Computed values

## LiGdHg10Se4S8 (Pc)
r2SCAN+rVV10 results
volume: 26.5 Å³/atom

## Al4RhF15 (R-3c, No. 167)
r2SCAN meta-GGA results
volume: 10.8 Å³/atom

## TlBi5B10O24 (P21, No. 4)
HSE06+D3 results
volume: 11.4 Å³/atom

## BeAl2SiN4 (Pna21, No. 33)
r2SCAN meta-GGA results
volume: 9.3 Å³/atom

## MgSiB3 (P-3m1)
r2SCAN+rVV10 results
volume: 11.6 Å³/atom

## Mg3NiSbTe2 (R3m)
r2SCAN+rVV10 results
volume: 22.8 Å³/atom

## Ti3W2SbAs9 (C2/m, No. 12)
r2SCAN meta-GGA results
volume: 17.9 Å³/atom

## Cr8Se13 (P-1)
r2SCAN meta-GGA results
volume: 20.5 Å³/atom

## HgSe6S2 (P1), no spin
r2SCAN+rVV10 results
volume: 26.2 Å³/atom

## Cs2Hf9N12 (P21/c)
r2SCAN+rVV10 results
volume: 14.8 Å³/atom

## ordered In0.25Ga0.75S (R3m, No. 160), non-spin-polarized
r2SCAN meta-GGA results
volume: 23.8 Å³/atom

## Sr23CuW7ReO48 (P-1)
r2SCANh results
volume: 14.5 Å³/atom

## Ac6AgS5 (P4/mmm)
r2SCAN+rVV10 results
volume: 29.2 Å³/atom

## YGe15Si2 (P-3m1, No. 164)
DFT (PBEsol) results
volume: 22.3 Å³/atom

## NiAs-type PtSn
r2SCAN meta-GGA results
volume: 20.3 Å³/atom
experimental value: volume = 19.81 Å³/atom (diffraction)

## In2(CN2)3 (P63/mcm)
r2SCAN+rVV10 results
volume: 13.6 Å³/atom

## CsAc3SbAsTe2 (P2/m)
r2SCAN+rVV10 results
volume: 40.4 Å³/atom

## ScZr4N (C2/c, No. 15), non-spin-polarized
r2SCAN meta-GGA results
volume: 20.4 Å³/atom

## Pb3CdS4 (C2/m, No. 12)
r2SCAN+rVV10 results
volume: 24.6 Å³/atom

## chalcopyrite CuAlTe2
DFT (PBEsol) results
volume: 26.8 Å³/atom

## Cu2SiSe3 (Cc, No. 9)
r2SCAN+rVV10 results
volume: 20.4 Å³/atom

## GdY6HfSi8O28 (P1, No. 1)
r2SCAN meta-GGA results
volume: 12.8 Å³/atom

## Zn2Al2S5 (P21, No. 4)
r2SCAN meta-GGA results
volume: 20.8 Å³/atom

## Sc17Ti4Ta4C21 (P-1, No. 2)
r2SCAN meta-GGA results
volume: 13.2 Å³/atom